First-principles data

Formula & Space group & System & Functional & Remark & Result & experiment \\
\hline
NiAgCu2 & P2/m & - & hybrid DFT (HSE06) & - & N(E) within ~0.2 eV of EF 0.285 states/eV per atom; mean Fermi velocity ⟨vF⟩ 9.054 10⁵ m/s & - \\
MnCoPd2Fe8 & I4mm & - & hybrid DFT (HSE06) & - & magnetic moment per atom 2.53 μ_B/atom & - \\
Sb2PTe3 & Cm & +0.5% uniaxial strain along [001] & r2SCAN+D3(BJ) & doubtful: the cells may differ in a second way, such as a distortion that only some of them made, so their differences needn't come from the stated change & E_strain -1.439 meV atom⁻¹; uniaxial stress (+ tensile, − compressive) 0.179 GPa & - \\
Sb₂AlP₂As & I4/mmm, tetragonal & - & DFT-PBEsol & - & density ρ 5.522 g/cm³; ⟨dNN⟩ 2.668 Å; cell length a 3.868 Å; cell parameter along the c axis 16.38 Å; ⟨d⟩ from the Sb site to its 6 NNs 2.759 Å & - \\
TaHg3 & P-6m2 & - & hybrid DFT (HSE06) & - & ΘD (elastic) 189.2 K & - \\
Ni₄Ti₃Ge₄ & Immm, orthorhombic & +1% biaxial strain parallel to (001) & DFT (r2SCAN) & - & cell length a 3.815 Å; unit-cell edge length b 6.498 Å; cell parameter along the c axis 12.32 Å; density ρ 7.270 g/cm³; ⟨dNN⟩ 2.422 Å; minimum first-shell coordination distance d_min of Ti 2.631 Å & - \\
Sn₃PbTeSe₃ & Amm2, orthorhombic & - & optB88-vdW & doubtful: it includes the strain energy of another functional's geometry & E_f -0.50 eV/atom & - \\
hafnium tritelluride (HfTe₃) & P4/nmm, tetragonal & - & SG4 & - & volume per atom 26.6 A^3/atom & - \\
Zn₇S₂Se₂Te₃ & R3m, rhombohedral & - & DFT (r2SCAN) & - & E_f -0.71 eV/atom & - \\
CuCsAs & C2/m, monoclinic & biaxially strained by -1.5% in the (100) plane, cell otherwise fixed & PET-OMAD-S (machine-learned potential) & - & E_strain 2.941 meV atom⁻¹; direction-averaged in-plane stress σip (positive for tension) -1.089 GPa & - \\
87R-silicon carbide & - & +1.6% biaxial strain parallel to (0001) & GFN1-xTB (tight binding) & - & electron band mass 0.63 mₑ & unstrained SiC (6H, P63mc): electron mass 0.61 m_e \\
orthorhombic ZnGeN2 & Pna21 & +0.75% uniaxial strain along [100] & DFT-PBEsol & - & hole effective mass (harmonic mean over directions) 0.503 mₑ; E_strain 0.442 meV atom⁻¹; uniaxial stress (+ tensile, − compressive) 1.967 GPa & - \\
SnZn₂As₃ & Cm, monoclinic & - & MACE-MPA-0 (machine-learned potential) & without LO-TO splitting & maximum zone-center phonon frequency (no LO-TO splitting) 222 cm-1 & - \\
Cu₂AlRh & Pmm2, orthorhombic & - & MS-B86bl & - & N(E) within ~0.2 eV of EF 0.396 states/eV per atom & - \\
ditantalum boride (Ta₂B) & I4/mcm, tetragonal & +1.5% biaxial strain parallel to (001) & rSCAN & - & computed VBM–CBM gap 0.00 eV & unstrained Ta2B (C16 (Al2Cu type), I4/mcm): band gap 0 eV (a metal, no gap) \\
ZnAg₂SiO₄ & Pc, monoclinic & -1.6% biaxial strain parallel to (001) & PET-MAD-S 1.6 (machine-learned potential) & - & volume per atom 12.8 A^3/atom & unstrained ZnAg2SiO4 (Pc): volume 12.98 Å³/atom (diffraction) \\
Pt₆CrV & P4/mmm, tetragonal & -1.5% biaxial strain parallel to (001) & hybrid DFT (HSE06) & - & volume per atom 14.6 A^3/atom & - \\
Ga₂AgMg₆ & P6̄2m, hexagonal & - & DFT (LDA) & doubtful: it includes the strain energy of another functional's geometry & E_f -0.16 eV/atom & - \\
Ag3Au3In2 & C2 & - & MACE-MPA-0 (machine-learned potential) & - & volume per atom 18.9 A^3/atom & - \\
Pb₂Sn₆O & P3̄m1, trigonal & - & PET-MAD-S 1.6 (machine-learned potential) & - & lowest optical-branch frequency at the BZ center (negative for an imaginary mode) -244.9 cm-1 & - \\
C20H16Br2 & P-1 & +0.8% biaxial strain in the (001) plane & r2SCAN+D3(BJ) & doubtful & electron band mass 1.56 mₑ & - \\
CoMnGe & P6̄2m, hexagonal & - & DFT-PBEsol & - & cell length a 6.090 Å; density ρ 8.282 g/cm³; ⟨dNN⟩ 2.388 Å & - \\
PdRbCsH₄ & I4̄m2, tetragonal & - & DFT (r2SCAN) & - & electron band mass 0.66 mₑ & - \\
MgMoF6 & P-31c & -0.8% biaxial strain in the (0001) plane & DFT (r2SCAN) & - & volume per atom 12.5 A^3/atom & - \\
Mg7Cd & P-6m2 & - & MACE-MPA-0 (machine-learned potential) & - & E_f -0.03 eV/atom & - \\
MoIn₂O₆ & I4̄2m, tetragonal & - & DFT-PBEsol & - & single-crystal elastic constant C33 235.2 GPa; single-crystal elastic constant C44 42.74 GPa; VRH Poisson's ratio 0.355; longitudinal wave speed cL in a polycrystal 5.866 km/s; transverse sound velocity vt of the polycrystalline aggregate 2.778 km/s; ΘD (elastic) 397.0 K & - \\
zinc-blende indium nitride & - & at 10 GPa & GFN1-xTB (tight binding) & - & volume per atom 15.7 A^3/atom & InN (P63mc) at ambient pressure: volume 15.39 Å³/atom (diffraction) \\
Mg₄KAs₃ & R3̄m, rhombohedral & - & WC & - & hole effective mass (harmonic mean over directions) 0.281 mₑ & - \\
Li2ZnBr2I2 & P1 & - & r2SCANh & - & computed minimum vertical band gap 4.613 eV & - \\
CaHF & P4/nmm & - & SevenNet-l3i5 (machine-learned potential) & - & E_f -2.22 eV/atom & - \\
CoPtPd2 & I-4m2 & - & EAM (force field) & - & bulk modulus 249 GPa & - \\
Cu₂AgI₄ & P4̄2m, tetragonal & -1% biaxial strain parallel to (110) & DFT (r2SCAN) & - & volume per atom 32.2 A^3/atom & - \\